DFT results

TiPt2Ni (I4/mmm); r²SCAN; E_form -0.8 eV atom⁻¹
BaNdPt4 (F-43m); r²SCAN; E_form -1.0 eV atom⁻¹
WCrSi4C6 (P3m1); HSE06; magnetic moment per atom 0.2 μB per atom
VMo4Sn (Cmmm), at 6 GPa; rev-vdW-DF2; DOS within ~0.2 eV of E_F 0.985 states/eV per atom
Sc3FeS6 (R-3), spins ferromagnetic; PBEsol; E_form -1.5 eV atom⁻¹
C3IN (P21/m); vdW-DF-C09 (remark: doubtful: it relaxed to a cell whose proportions differ from the given one's by over 8%); theoretical E_g^dir 2.517 eV
Cd2BiPO6 (Cmc21); B3LYP; theoretical E_g 4.3 eV
Ni3Al5 (C2/m), -1.5% biaxial strain in the (001) plane; PBEsol; DOS within ~0.2 eV of E_F 0.345 states/eV per atom; strain energy E_s 3.237 meV/atom; average of the two in-plane principal stresses (tension taken as positive) -2.489 GPa
Cr3Al4 (I4/mmm), -0.8% biaxial strain in the (001) plane; LDA; theoretical E_g 0.0 eV
TaCu5 (P-62m); r²SCAN; calculated density 10.92 g/cm^3; mean nearest-neighbor separation 2.577 Å; a-axis lattice constant 4.489 Å; unit cell dimension c 4.344 Å; minimum distance from Cu to any other atom 2.561 Å
Pt3Ni4Sn (C2/m); LDA; DOS within ~0.2 eV of E_F 1.379 states/eV per atom
Co3NiAl2 (Cm), -1.6% biaxial strain in the (100) plane; PBEsol; theoretical E_g 0.0 eV
delafossite LaCuO2 (R-3m), +1.6% biaxial strain in the (10-10) plane; r2SCAN+D4; mean atomic volume 18 Å^3/atom; vs experimental value: unstrained LaCuO2 (R-3m): volume 18.10 Å³/atom (diffraction)
h-BN (P63/mmc); r2SCAN+rVV10; a-axis lattice constant 2.501 Å; unit cell dimension c 6.531 Å; calculated density 2.329 g/cm^3; mean nearest-neighbor separation 1.444 Å; distance from nitrogen to the closest atom in its first coordination shell 1.444 Å; first-shell N bond distance (max.) 1.444 Å; vs experimental value: a = 2.5, c = 6.65 Å (hexagonal), density 2.27 g/cm³ (hexagonal, theoretical density)
C8H8O2Se2 (P-1); rVV10; theoretical E_g^dir 0.967 eV
WIrCo2 (Cmcm), -0.8% biaxial strain in the (010) plane; r²SCAN; theoretical E_g 0.0 eV
C3H6N8 (P-1), +2% biaxial strain in the (001) plane, other dimensions held; r2SCAN+D4 (remark: doubtful); m_h* (harmonic average over directions) 3.195 m_0
LuScO3 (lutetium scandate) (R3m); PBEsol; m_h* (harmonic average over directions) 0.930 m_0; polycrystalline shear modulus in the Voigt-Reuss-Hill approximation 62.57 GPa; E_Hill 166.9 GPa; elastic stiffness c11 263.8 GPa; elastic stiffness c12 149.1 GPa
CuPS3 (P42/mnm), at 2 GPa; N12-SX; theoretical E_g^dir 2.453 eV; vs experimental value: CuPS3 (P42/mnm) at ambient pressure: band gap 2.2 eV (298 K, UV-vis diffuse reflectance)
Mo3CAs (Cmcm), +1.5% biaxial strain in the (001) plane; HSE06; mean atomic volume 14 Å^3/atom
Ba2NiP2 (I4/mmm); r²SCAN (remark: doubtful: the average over energy may be far from the value at the Fermi level itself, and can even change the other way); DOS within ~0.2 eV of E_F 0.245 states/eV per atom
Ba2CdPBi (Cmc21); MACE-MPA-0+D3(BJ) (machine-learned potential); compression modulus 36 GPa
MnCo2Ga3 (P4/mmm); PBEsol; compression modulus 176 GPa
Au9CuAg2 (Cmmm), at 4 GPa; HISS; DOS within ~0.4 eV of E_F 0.211 states/eV per atom
TiNbSi4 (C2/m), +3% biaxial strain in the (001) plane; HSE06; DOS within ~0.4 eV of E_F 0.341 states/eV per atom
Ge2S3H2 (R-3), +0.75% biaxial strain in the (0001) plane; rev-vdW-DF2; strain energy E_s 0.008 meV/atom; average of the two in-plane principal stresses (tension taken as positive) 0.103 GPa
Sr2Co2In (Immm), no spin; HSE06; mean atomic volume 23 Å^3/atom
BiSeI (P21/m), -0.5% biaxial strain in the (100) plane; rev-vdW-DF2; electron effective mass m* 0.21 m_0
Mg6Zn3HgS2Te8 (Cm), -2% biaxial strain in the (100) plane; HSE06; first-shell Mg bond distance (max.) 2.783 Å; strain component in the direction normal to (100) 1.408 %
Au6In5 (C2/m), -4.5% uniaxial strain along [100], other dimensions held; r²SCAN; DOS within ~0.4 eV of E_F 0.314 states/eV per atom; strain energy E_s 22.10 meV/atom; stress along the uniaxial loading direction (positive for tension) -8.097 GPa
Sn4GeTe5 (I4/mmm), +3% uniaxial strain along [001], other dimensions held; HSE06; theoretical E_g^dir 0.341 eV
RbLuTe2 (P63/mmc); CAM-B3LYP+SOC; elastic stiffness c33 53.92 GPa; elastic stiffness c44 16.88 GPa; Hill-averaged Poisson ratio 0.243; polycrystalline longitudinal sound velocity 3.079 km/s; polycrystalline shear wave velocity 1.794 km/s; elastic Debye temperature θ_D 177.8 K